Calculated properties

formula	space group	case	method	remark	result	observed
Cd2SrRb2S4	C2/m	under biaxial strain of -1% in the (001) plane	PET-OMAD-S (machine-learned potential)	-	E(ε) − E(0) 1.128 meV per atom; average in-plane normal stress (+ tensile, − compressive) -0.657 GPa	-
ZrCdO3	Pnma	constrained to the CaZrO3 lattice	DFT-r2SCAN	-	average nearest-neighbor distance 2.148 angstrom; ⟨dNN⟩ (Cd site, 8-fold coordination) 2.556 angstrom	-
Pd2Ba2TeSe	C2/m	-	DFT-r2SCAN	-	Te–neighbour distance averaged over the 3 closest atoms 2.715 angstrom; Se–neighbour distance averaged over the 3 closest atoms 2.634 angstrom	-
TiSi2C3	P63mc	-	TASK	-	mh* (harmonic average over directions) 0.587 mₑ	-
SnTi2	I4/mmm	-	DFT (LDA)	-	V/N 17.2 Å³ per atom	SnTi2 (P63/mmc): volume = 17.81 Å³/atom (diffraction)
HfZrSn2S8	C2/m	-	MACE-MPA-0 (machine-learned potential)	-	G_VRH 23.01 GPa; Young's modulus (Voigt–Reuss–Hill average) 58.08 GPa; Poisson's ratio (Voigt–Reuss–Hill average) 0.262; longitudinal acoustic velocity (polycrystalline average) 4.034 km/s; transverse acoustic velocity vT in polycrystalline form 2.291 km/s; θD from the mean sound velocity 262.5 K	-
MoNb2Ta4	Cmmm	-	DFT-HSE06	doubtful: differences from other cells or methods may come from unequal k-meshes, smearings or other settings	maximum phonon frequency at Γ (simulation cell) 323.6 cm^-1	-
NiMnTaTi	F-43m	constrained to the TiTaMnIr lattice	TPSS	-	calculated E_gap 0.00 eV	-